Calculated properties

Formula & Symmetry & Case & Method & Remark & Result & experiment \\
\hline
trigonal Al$_3$InP$_3$Sb & P3m1 & - & DFT-PBEsol & doubtful & conduction-band effective mass 0.20 m₀ & - \\
tetragonal ZnIr$_2$V & P4/mmm & - & vdW-DF-cx & doubtful: it includes the strain energy of another functional's geometry & E$_{form}$ -0.5 eV per atom & - \\
trigonal Ag$_2$MgSrSi$_2$ & P$\bar{3}$m1 & - & vdW-DF-cx & - & volume 21 A^3/atom & - \\
AgBS2 & C2/c & -3% biaxial strain in the (001) plane, other dimensions held & r2SCAN+D3(BJ) & doubtful: it relaxed to a cell whose proportions differ from the given one's by over 8% & theoretical minimum direct band gap 1.941 eV & - \\
monoclinic TlKRb$_2$Br$_4$ & P2/m & - & N12 & - & E$_{form}$ -1.5 eV per atom & - \\
trigonal Ti$_3$ZrO$_2$S$_2$ & P3m1 & - & r2SCAN-L & - & density of states N(E) averaged over approximately E$_F$ ± 0.2 eV 0.690 states/eV per atom & - \\
MgSnN2 & I-42d & +2% uniaxial strain along [100] & DFT-PBEsol & - & theoretical electronic band gap 1.0 eV & unstrained MgSnN2 (alloy, Fm-3m): band gap 2.3 eV \\
hexagonal TiGe & P6$_3$/mmc & - & AM05 & - & E$_{form}$ -0.4 eV per atom & - \\